compound, space group, case, method, remark, result, experiment
PtNbS4, "C2/m, no. 12", under 1 GPa, DFT-LDA, -, DOS within ~0.2 eV of E_F 0.613 states/eV per atom, -
Sc3LuLa4O12, "P-1, no. 2", uniaxial strain ∥ [001]: +1%, r2SCAN meta-GGA, -, average volume per atom 13.8 A^3/atom, -
Al2CrMn, "Fm-3m, no. 225", in the unit cell of MnCrGa2, MACE-MPA-0 (machine-learned potential), -, lowest zone-centre optic mode frequency (negative when imaginary) 130.1 1/cm, -
SiC, P3m1, at 0.5 GPa, rev-vdW-DF2, -, lattice parameter a 2.793 Å; lattice parameter c 9.781 Å; ρ_calc 3.024 g/cm3; mean NN distance 1.792 Å; d_min(Si–first shell) 1.766 Å; longest Si bond length in the first coordination shell 1.978 Å, "SiC (4-layer polytype, P63mc) at ambient pressure: density 3.18 g/cm³ (ceramic, sintered, mixed 4H/6H, powder with 0.38 wt% O)"
Al2Te3, Cc, -, vdW-DF-cx, -, average volume per atom 32.2 A^3/atom, -
Zr3SiO8, "Amm2, no. 38", -, SCAN, doubtful: it includes the strain energy of another functional's geometry, E_f -3.40 eV atom⁻¹, -
wurtzite cadmium(II) selenide, "P6_3mc, no. 186", -, PET-OMat-S (machine-learned potential), -, average volume per atom 29.9 A^3/atom, volume 28.05 Å³/atom (diffraction)
Hg2SSe, P3m1, -1.2% biaxial strain in the (0001) plane, r2SCAN meta-GGA, -, average volume per atom 27.5 A^3/atom, -
Ag3Sb, P63/mmc, -, rSCAN, -, average volume per atom 21.0 A^3/atom, Ag3Sb (Pmm2): volume 18.69 Å³/atom (diffraction)
Sn2ZrTiO6, R3m, -, SevenNet-l3i5 (machine-learned potential), -, E_f -2.33 eV atom⁻¹, -
BST 50/50, "Fm-3m, no. 225", +2.4% (001) biaxial strain, rigid-ion Morse (force field), -, strain energy E_s 9.563 meV atom⁻¹; mean in-plane stress (negative in compression) 4.946 GPa, -
rocksalt neodymium monotelluride, -, -, PET-OMat-S (machine-learned potential), without LO-TO splitting, highest phonon wavenumber at q = 0 (without LO–TO splitting) 144 1/cm, -
Ni2PdCuSn4, P2/m, -, DFT (PBEsol), -, DOS within ~0.2 eV of E_F 0.458 states/eV per atom, -
molybdenum mononitride, "P6_3/mmc, no. 194", -, r2SCAN meta-GGA, doubtful: it includes the strain energy of another functional's geometry, E − E(P63mc) 6.49 meV atom⁻¹, -
natrite (disodium carbonate), -, -, DFT (PBE), -, average high-frequency dielectric constant 2.325; mean long-wavelength refractive index 1.525, refractive index 1.535 (powder)
Co4NbTa, "P-6m2, no. 187", -, DFT (PBEsol), -, average volume per atom 12.2 A^3/atom, -
CoSb2, Pnnm, -2% biaxial strain in the (010) plane, DFT (PBEsol), -, average volume per atom 19.0 A^3/atom, -
NbHf4C5, "I4/mmm, no. 139", -, MS2, -, DOS within ~0.2 eV of E_F 0.197 states/eV per atom, -
In8P7As, "Cm, no. 8", -, DFT (PBEsol), -, ρ_calc 4.853 g/cm3; mean NN distance 2.402 Å; lattice parameter a 14.06 Å; unit-cell edge length b 4.154 Å; lattice parameter c 14.39 Å; lattice angle β of the conventional cell 99.83 degrees, -
Ba2ZnWO6, Fm-3m, -1.2% uniaxial strain along [110], HSE06@PBE, -, calculated minimum direct band gap 4.933 eV, -
PbTa2SiGe4, "P-42m, no. 111", -2% (001) biaxial strain, DFT (PBE), -, DOS within ~0.2 eV of E_F 0.680 states/eV per atom; strain energy E_s 2.951 meV atom⁻¹; mean in-plane stress (negative in compression) -0.867 GPa, -
Re3Al, "R-3m, no. 166", -, optB88-vdW, -, DOS within ~0.2 eV of E_F 0.719 states/eV per atom; mean magnitude of the group velocity on the Fermi surface 4.789 10⁵ m/s, -
NbTiGe2, Cmmm, -, DFT (PBE), -, ρ_calc 7.141 g/cm3; mean NN distance 2.625 Å; lattice parameter a 3.639 Å; unit-cell edge length b 4.769 Å; lattice parameter c 7.665 Å; average distance from the Nb site to its 12 nearest neighbors 2.922 Å, -
Zn3Mg2O5, "R3m, no. 160", -, vdW-DF2, -, hole effective mass (harmonic mean over directions) 0.821 m₀, -